Simulation summary

1. Mo2V [P21/m, monoclinic]: r2SCAN volume 15 Å3/atom
2. Mo4S5Se2Te [Pm, monoclinic]: rVV10 volume 20 Å3/atom
3. BiSn2Ga [I-42d, tetragonal]: r2SCAN+SOC volume 34 Å3/atom
4. BiTeSe4 [P-1, triclinic]: r2SCAN+D3(BJ) volume 28 Å3/atom
5. PbSbO2I [Cmcm, orthorhombic]: LDA volume 21 Å3/atom
6. cadmium monosulfide (CdS) [P42/mnm, tetragonal]: GAM volume 28 Å3/atom [experimental value: CdS (F-43m): volume 24.81 Å³/atom (diffraction)]
7. CdCu2SiTe4 [Fmm2, orthorhombic]: HSE06 volume 28 Å3/atom
8. Hf2TiSiGe [Pmc21]: HISS volume 17 Å3/atom
9. Sc4Y [I4/m, tetragonal]: PET-OMAD-S (machine-learned potential) volume 25 Å3/atom
10. Ru4AuAl5 [P4/mmm]: r2SCAN volume 14 Å3/atom
11. Al3AgCu3 [P1, triclinic]: r2SCAN volume 14 Å3/atom
12. GaCoFe4 [Cm, monoclinic]: r2SCAN volume 12 Å3/atom
13. NbZr3HfN5 [Imm2, orthorhombic]: SevenNet-l3i5 (machine-learned potential) volume 12 Å3/atom
14. CuZnP2O7 [C2/c]: PBEsol volume 11 Å3/atom
15. LaBiO4 [C2/c]: PBEsol volume 15 Å3/atom
16. Al3Cu2Ag3 [R3m, rhombohedral]: r2SCAN volume 15 Å3/atom
17. alpha-sodium vanadium trioxide: r2SCAN volume 14 Å3/atom [experimental value: NaVO3 (Cc): volume 13.74 Å³/atom (diffraction)]
18. Bi5Hf4Sb3 [Fmm2, orthorhombic]: PBEsol volume 25 Å3/atom
19. Pd6SiSb2 [P-62m, hexagonal]: r2SCAN volume 16 Å3/atom
20. Sc5GeSe5 [C2/m, monoclinic]: PBEsol volume 21 Å3/atom
21. Pd6InSb [P-6m2]: PBEsol volume 16 Å3/atom
22. Hg2BeTe3 [Cmc21, orthorhombic]: MACE-MPA-0 (machine-learned potential) volume 32 Å3/atom
23. InAuPd2Sc4 [R-3m, rhombohedral]: PBEsol volume 19 Å3/atom
24. Mo2TaS6 [Cm, monoclinic]: r2SCAN+D3(BJ) volume 18 Å3/atom